Computed values

compound; symmetry; system; lab value; functional; calculated band gap E_g [eV]
Ca3WO6 (tricalcium tungstate); P2_1/c; 3 GPa; Ca3WO6 (P21/c) at ambient pressure: band gap 3.6 eV (powder, diffuse reflectance); PBEsol; 3.19